First-principles data

With rev-vdW-DF2, we obtain for cesium in Fm-3m a longitudinal speed of sound of 1.25 km/s, a transverse speed of sound of 0.604 km/s and a Debye temperature of 40.5 K. As measured, Cs (Im-3m) has a transverse speed of sound of 590 m/s (at 12 MHz) and a Debye temperature of 40 K (0 K). As measured, Cs (bcc, Im-3m) has a longitudinal speed of sound of 1090 m/s (293 K).
With DFT-PBEsol, we obtain for ε-FeSi in P213 a longitudinal speed of sound of 8.24 km/s, a transverse speed of sound of 4.85 km/s and a Debye temperature of 726 K. Measurements on FeSi (P213) find a Debye temperature of 680 K (single crystal, from elastic constants, from measured low-temperature elastic constants).
With DFT-PBE, we obtain for rhombohedral antimony a longitudinal speed of sound of 3.22 km/s, a transverse speed of sound of 1.93 km/s and a Debye temperature of 191 K. As measured, Sb (R-3m) has a longitudinal speed of sound of 3.14 km/s (α-As type), a transverse speed of sound of 1.73 km/s (293 K) and a Debye temperature of 200 K (0 to 300 K, approximate value).
Calculations on strontium in Fm-3m with optB86b-vdW yield a longitudinal speed of sound of 2.82 km/s, a transverse speed of sound of 1.61 km/s and a Debye temperature of 131 K. In experiments on it, the longitudinal speed of sound is 2.78 km/s (α (Cu type, fcc)), the transverse speed of sound is 1520 m/s and the Debye temperature is 140 K (approximate value).
With BEEF-vdW, we obtain for zinc oxide a longitudinal speed of sound of 5.78 km/s, a transverse speed of sound of 2.82 km/s and a Debye temperature of 405 K. Experimentally, it has a longitudinal speed of sound of 6.4 km/s (300 K), a transverse speed of sound of 2.945 km/s (300 K) and a Debye temperature of 416 K.
Calculations on cubic yttria in Ia-3 with DFT-PBE yield a longitudinal speed of sound of 6.69 km/s, a transverse speed of sound of 3.56 km/s and a Debye temperature of 478 K. Experimentally, Y2O3 (Ia-3) has a longitudinal speed of sound of 6.66 km/s (cubic, polycrystal, 298 K, resonance), a transverse speed of sound of 3.67 km/s (polycrystal, 99.99% dense, ultrasonic pulse-echo) and a Debye temperature of 451 K.
With BEEF-vdW, we obtain for full-Heusler HfNi2Sn in Fm-3m a longitudinal speed of sound of 4.43 km/s, a transverse speed of sound of 2.11 km/s and a Debye temperature of 278 K. In the lab, it shows a Debye temperature of 280 K (calorimetric, low-temperature specific heat).
With r2SCAN+D3, we obtain for GaPd in P2_13 a longitudinal speed of sound of 4.87 km/s, a transverse speed of sound of 2.44 km/s and a Debye temperature of 335 K.
Calculations on YTe3 in Cmcm with rev-vdW-DF2 yield a longitudinal speed of sound of 3.40 km/s, a transverse speed of sound of 1.90 km/s and a Debye temperature of 195 K. In experiments on it, the Debye temperature is 184 K (in the charge-density-wave state, from the low-temperature heat capacity, on a single crystal).
Calculations on Nb2AlC MAX phase in P63/mmc with r2SCAN+D4 yield a longitudinal speed of sound of 7.37 km/s, a transverse speed of sound of 4.34 km/s and a Debye temperature of 586 K. In the lab, it shows a longitudinal speed of sound of 7.12 km/s (by ultrasonic pulse echo, on a polycrystal), a transverse speed of sound of 4.31 km/s (by ultrasonic pulse echo, on a polycrystal) and a Debye temperature of 577 K (211 MAX phase, from elastic constants).
With optB86b-vdW, we obtain for L12 AuCu3 in Pm-3m a longitudinal speed of sound of 4.23 km/s, a transverse speed of sound of 2.00 km/s and a Debye temperature of 280 K. In experiments on AuCu3 (Pm-3m), the Debye temperature is 285 K (calorimetric, low-temperature limit).
With BLYP, we obtain for corundum-type V2O3 in R-3c a longitudinal speed of sound of 8.10 km/s, a transverse speed of sound of 4.39 km/s and a Debye temperature of 668 K. Experimentally, it has a longitudinal speed of sound of 7.517 km/s (α-Al2O3 type (trigonal), single crystal, 273 K, Hill average, ultrasonic pulse), a transverse speed of sound of 4.058 km/s (α-Al2O3 type (trigonal), single crystal, 273 K, Hill average, ultrasonic pulse) and a Debye temperature of 625.2 K (α-Al2O3 type (trigonal), single crystal, 298 K, from elastic constants, from Hill average moduli, ultrasonic pulse).
Calculations on titanium silicon carbide in P6_3/mmc with DFT (LDA) yield a longitudinal speed of sound of 9.37 km/s, a transverse speed of sound of 5.73 km/s and a Debye temperature of 835 K. Measurements on it find a longitudinal speed of sound of 9.142 km/s (polycrystal, ultrasonic pulse-echo), a transverse speed of sound of 5.67 km/s (polycrystal, resonant ultrasound spectroscopy) and a Debye temperature of 608 K (312 MAX phase, diffraction).
With revPBE, we obtain for tiemannite (mercury selenide) a longitudinal speed of sound of 2.76 km/s, a transverse speed of sound of 1.37 km/s and a Debye temperature of 143 K. Experiment gives it a Debye temperature of 151 K (zincblende, from elastic constants, low-temperature limit).
With vdW-DF-cx, we obtain for orpiment (arsenic(III) sulfide) in P2_1/c a longitudinal speed of sound of 3.51 km/s, a transverse speed of sound of 2.16 km/s and a Debye temperature of 237 K. Measurements on As2S3 (amorphous) find a longitudinal speed of sound of 2.6 km/s (298 K), a transverse speed of sound of 1.49 km/s (290 K) and a Debye temperature of 165 K (low-temperature limit).
With revTPSS, we obtain for lead in Fm-3m a longitudinal speed of sound of 2.40 km/s, a transverse speed of sound of 1.10 km/s and a Debye temperature of 117 K. Experimentally, it has a longitudinal speed of sound of 2.25 km/s, a transverse speed of sound of 690 m/s (polycrystal, 293 K, isotropic, unbounded solid) and a Debye temperature of 88 K (fcc, 298 K).
With DFT-PBEsol, we obtain for spinel LiO4Ti2 a longitudinal speed of sound of 7.82 km/s, a transverse speed of sound of 4.28 km/s and a Debye temperature of 648 K. As measured, it has a Debye temperature of 685 K (spinel, 10 K, calorimetric, specific heat T^3 term).
With optB86b-vdW, we obtain for Li2MoO4 in R-3 a longitudinal speed of sound of 4.72 km/s, a transverse speed of sound of 2.34 km/s and a Debye temperature of 324 K.
With DFT-r2SCAN, we obtain for rock-salt potassium bromide a longitudinal speed of sound of 3.17 km/s, a transverse speed of sound of 1.78 km/s and a Debye temperature of 172 K. In the lab, it shows a longitudinal speed of sound of 3.075 km/s (isotropic speed), a transverse speed of sound of 1.685 km/s (NaCl structure, polycrystal, derived from elastic constants and density, VRH average) and a Debye temperature of 173 K (0 K).
With AM05, we obtain for rutile chromium dioxide a longitudinal speed of sound of 9.09 km/s, a transverse speed of sound of 4.93 km/s and a Debye temperature of 763 K.
Calculations on LaNi12B6 in Cmc21 with revPBE yield a longitudinal speed of sound of 6.32 km/s, a transverse speed of sound of 3.46 km/s and a Debye temperature of 523 K.
Calculations on vanadium aluminum carbide MAX phase in P6_3/mmc with OFR2 yield a longitudinal speed of sound of 8.58 km/s, a transverse speed of sound of 5.23 km/s and a Debye temperature of 755 K. Measurements on it find a longitudinal speed of sound of 7.989 km/s (polycrystal, ultrasonic speeds of sound), a transverse speed of sound of 4.91 km/s (by ultrasonic pulse echo, on a polycrystal) and a Debye temperature of 658 K (211 MAX phase, calorimetric).
With rVV10, we obtain for theta-Fe4Al13 in C2/m a longitudinal speed of sound of 7.59 km/s, a transverse speed of sound of 4.44 km/s and a Debye temperature of 600 K.
With rev-vdW-DF2, we obtain for L10 iron platinum in P4/mmm a longitudinal speed of sound of 4.80 km/s, a transverse speed of sound of 2.61 km/s and a Debye temperature of 360 K. As measured, FePt (L1_0, P4/mmm) has a Debye temperature of 340 K (correlated Debye model).